Computed values

| Compound | Symmetry | System | Functional | Remark | Result | experiment |
|---|---|---|---|---|---|---|
| CdO (cadmium(II) oxide) | Pm-3m, cubic | - | r2SCAN meta-GGA | - | density 8.745 g/cm³; mean distance to the nearest neighbour 2.511 Å; lattice constant a 2.900 Å; shortest distance from Cd to another atom 2.511 Å | CdO (rock-salt, Fm-3m): density 8.15 g/cm³ |
| MoBr3 (molybdenum tribromide) | R-3c, rhombohedral | - | HSE06 hybrid DFT | not the ground state | density 5.130 g/cm³; mean distance to the nearest neighbour 2.611 Å; lattice constant a 6.518 Å; lattice constant c 17.72 Å; mean distance from the Br site to its 2 nearest neighbours 2.611 Å | MoBr3 (hexagonal, P63/mcm): density 4.89 g/cm³ (298 K) |
| AlCdAuS3 | Cm, monoclinic | - | HSE06 hybrid DFT | - | density 5.291 g/cm³; mean distance to the nearest neighbour 2.320 Å; lattice constant a 13.25 Å; lattice constant b 3.938 Å; lattice constant c 5.766 Å; β of the conventional cell 115.5 ° | - |
| gupeiite (triiron silicide) | - | -2.4% strain applied along the [110] axis | r2SCAN meta-GGA | - | density 7.259 g/cm³; mean distance to the nearest neighbour 2.442 Å; shortest distance from Fe to its first shell of neighbours 2.442 Å; longest distance from Fe to its first shell of neighbours 2.445 Å; mean transverse strain 1.573 % | unstrained Fe3Si (D0_3, Fm-3m): density 7.25 g/cm³ (from lattice parameters) |
| TlKH2Br4 | I422, tetragonal | - | r2SCAN meta-GGA | - | density 4.200 g/cm³; mean distance to the nearest neighbour 2.138 Å; lattice constant a 7.415 Å; lattice constant c 8.128 Å; mean distance from the Br site to its first shell of neighbours 1.703 Å | - |
| Hg3CdS4 | P-43m | - | r2SCAN meta-GGA | - | density 6.759 g/cm³; mean distance to the nearest neighbour 2.553 Å; lattice constant a 5.915 Å; mean distance from the Cd site to its 4 nearest neighbours 2.545 Å | - |
| NaLuS2 (sodium lutetium sulfide) | R-3m, rhombohedral | - | GGA-PBEsol | - | density 5.140 g/cm³; mean distance to the nearest neighbour 2.720 Å; lattice constant a 3.852 Å; lattice constant c 19.76 Å; mean distance from the Na site to its 6 nearest neighbours 2.872 Å | a = 3.887, c = 19.706 Å (diffraction) |
| SnZr2Pb3O9 | P3m1, trigonal | - | HSE06 hybrid DFT | - | density 8.232 g/cm³; mean distance to the nearest neighbour 2.109 Å; lattice constant a 5.846 Å; lattice constant c 7.269 Å; mean distance from the Sn site to its 6 nearest neighbours 2.068 Å | - |
| NbMo2ZrN4 | P4/mmm, tetragonal | - | r2SCAN meta-GGA | - | density 8.348 g/cm³; mean distance to the nearest neighbour 2.180 Å; lattice constant a 3.122 Å; lattice constant c 8.820 Å; mean distance from the Mo site to its 6 nearest neighbours 2.207 Å | - |
| TiHfSi | Ima2, orthorhombic | - | r2SCAN meta-GGA | - | density 8.261 g/cm³; mean distance to the nearest neighbour 2.643 Å; lattice constant a 5.054 Å; lattice constant b 6.375 Å; lattice constant c 6.350 Å; mean distance from the Ti site to its 15 nearest neighbours 3.078 Å | - |
| HgSnSe2 | P6_3mc, hexagonal | - | r²SCAN+rVV10 | - | density 6.524 g/cm³; mean distance to the nearest neighbour 2.673 Å; lattice constant a 4.170 Å; lattice constant c 16.13 Å; mean distance from the Hg site to its 3 nearest neighbours 2.589 Å | - |
| ordered Ga0.5Al0.5Sb | P2/m, monoclinic | - | r2SCAN meta-GGA | - | density 4.761 g/cm³; mean distance to the nearest neighbour 2.602 Å; lattice constant a 7.559 Å; lattice constant b 4.371 Å; lattice constant c 7.609 Å; β of the conventional cell 109.3 ° | - |
| CsCP | R3m | - | r2SCAN meta-GGA | - | density 2.340 g/cm³; mean distance to the nearest neighbour 2.146 Å; lattice constant a 5.247 Å; lattice constant c 15.70 Å; mean distance from the Cs site to its 3 nearest neighbours 3.264 Å | - |
| PtPdSr2Ge6 | Amm2, orthorhombic | - | r2SCAN meta-GGA | - | density 7.342 g/cm³; mean distance to the nearest neighbour 2.662 Å; lattice constant a 6.371 Å; lattice constant b 6.362 Å; lattice constant c 10.19 Å; mean distance from the Ge site to its first shell of neighbours 2.503 Å | - |
| HgLiFrTeSe | C222_1, orthorhombic | - | r2SCAN meta-GGA | - | density 6.485 g/cm³; mean distance to the nearest neighbour 2.964 Å; lattice constant a 6.490 Å; lattice constant b 15.57 Å; lattice constant c 6.457 Å; mean distance from Se to its 4 nearest neighbours 2.696 Å | - |
| MoRb2H4Br2 | I4/mmm, tetragonal | - | r2SCAN meta-GGA | - | density 3.494 g/cm³; mean distance to the nearest neighbour 2.310 Å; lattice constant a 6.895 Å; lattice constant c 8.610 Å; mean distance from the H site to its first shell of neighbours 1.835 Å | - |